InSb2S4Cl (space group C2/m, #12), sheet, thickness of 2 layers | PBE+D3(BJ) | computed lowest direct band-gap energy E_dir: 1.597 eV; vs measured: bulk InSb2S4Cl (C2/m): band gap 1.8 eV (UV-vis diffuse reflectance)
TaNb2C3 (space group P-3m1), (10-10) surface, 8.2 Å film | GGA-PBEsol | N(E) within ~0.2 eV of EF: 0.368 states/eV per atom
Al5P4As (space group Imm2), (100) surface, 5.8 Å film | r²SCAN | EA: 5.05 eV
zinc-blende indium bismuthide | WC | V/N: 38.5 Å³ per atom; vs measured: InBi (P4/nmm): volume 29.88 Å³/atom (diffraction)
MoSeTe (space group P63mc, #186), sheet, thickness of 2 layers | rev-vdW-DF2 (remark: doubtful) | EA: 3.69 eV
Ti4WC5 (space group R-3m, #166), S_C (site 2 of 3), 20% S-doped | GGA-PBEsol | unit-cell parameter a: 3.102 Å | length of lattice vector c: 39.17 Å | average nearest-neighbor distance at the 6-coordinate dopant site: 2.507 Å | ΔV/V (per-atom volumes): 9.242 %
AgBaO2 (space group Cmcm, #63), (001) slab, 6.6 Å thick layer | GGA-PBE | avg. NN distance rNN: 2.190 Å | vertical distance between the film's topmost and bottommost nuclei: 4.573 Å | minimum interatomic distance: 1.980 Å
dibarium silicide (space group Fm-3m, #225) | GGA-PBEsol (remark: doubtful: it includes the strain energy of another functional's geometry) | heat of formation: -0.27 eV/atom; vs measured: Ba2Si (Pnma): formation enthalpy -107 kJ/mol (powder, Knudsen effusion vapour pressures)